Computed values

Calculations on 1T-HfSe2 (P-3m1) (-3.6% biaxial strain in the (0001) plane, other dimensions held) with LDA yield a calculated band gap of 0.0 eV. When unstrained HfSe2 (1T octahedral layered, P-3m1) is measured, the band gap is 1.13 eV.

Calculations on Bi2Se3 (P21/m) with HSE06 yield a calculated band gap of 1.4 eV. As measured, Bi2Se3 (phase not stated) has a band gap of 0.3 eV (direct).

Calculations on In2Ga4AlP7 (Imm2) (+2% uniaxial strain along [100]) with HISS yield a calculated band gap of 2.1 eV.

Calculations on Sc2IrCu (Immm) with LDA (VWN) yield a calculated band gap of 0.0 eV.

Calculations on Li2AgAuTiS4 (I222) with rev-vdW-DF2 yield a calculated band gap of 1.3 eV.

With HSE12s, we obtain for MoIr5 (Cmmm) a calculated band gap of 0.0 eV.

With r2SCAN, we obtain for Mg2CdZn2O5 (R-3m) (+0.75% uniaxial strain along [1-100]) a calculated band gap of 2.1 eV.

Calculations on MgCo5 (P-62m) with HSE06 yield a calculated band gap of 0.0 eV.

Calculations on NaAgPtBr6 (P312) with M06-SX yield a calculated band gap of 2.2 eV.

Calculations on beta-Mg2V2O7 (-2% biaxial strain in the (010) plane) with r2SCAN yield a calculated band gap of 3.1 eV.

With PBEsol, we obtain for NaYO2 (P63/mmc) a calculated band gap of 3.9 eV.

Calculations on LaLu2Zn (P4mm) with AM05 yield a calculated band gap of 0.0 eV.

Calculations on V4GeSn3 (Amm2) with r²SCAN+rVV10 yield a calculated band gap of 0.0 eV.

Calculations on MgHfN2 (I41/amd) (+1.2% uniaxial strain along [100]) with optB88-vdW yield a calculated band gap of 0.8 eV.

With rMS-RPBEl, we obtain for V2GaC MAX phase a calculated band gap of 0.0 eV.

With HSE06, we obtain for Cs2SrCdBi2 (P-4m2) a calculated band gap of 0.7 eV.

With HSE06, we obtain for LiCdPTe4 (I-4) (-2.4% uniaxial strain along [110], other dimensions held) a calculated band gap of 1.4 eV.

With mBEEF, we obtain for RbCa3ZnPAs2 (Pmm2) a calculated band gap of 0.4 eV.

Calculations on SrSnSSe (Pmm2) with B3LYP yield a calculated band gap of 1.3 eV.

With PBEsol, we obtain for SrGa2Al4 (Cmmm) a calculated band gap of 0.0 eV.

With DD-r²SCANH, we obtain for Hf3TiRh4Sb4 (P-43m) a calculated band gap of 1.5 eV.

Calculations on LaInOSe2 (Aem2) with optB86b-vdW yield a calculated band gap of 0.9 eV.

Calculations on IrNi (R-3m) with LDA yield a calculated band gap of 0.0 eV.

With HSE06, we obtain for rhombohedral BiAlO3 a calculated band gap of 4.1 eV.

With GW (G0W0@PBEsol), we obtain for NaLi3Br4 (Pm-3m) a calculated band gap of 7.0 eV.

Calculations on Li2TlBiI4Br2 (P1) with PBEsol+D3(BJ) yield a calculated band gap of 2.1 eV.

With HSE06, we obtain for In5Al2P7 (R3m) a calculated band gap of 1.9 eV.

With DSH, we obtain for Ca3MgPBiI2 (Pm) a calculated band gap of 1.4 eV.

Calculations on Rb2AcBiS4 (P2/m) (at 6 GPa) with HSE06 yield a calculated band gap of 2.7 eV.

With HISS, we obtain for La4Pt2CuAg5 (Fmm2) a calculated band gap of 0.0 eV.

Calculations on Cd2Zn2STe3 (Pm) with r²SCAN+rVV10 yield a calculated band gap of 0.4 eV.

Calculations on LaAuGa (Imm2) with HISS yield a calculated band gap of 0.0 eV.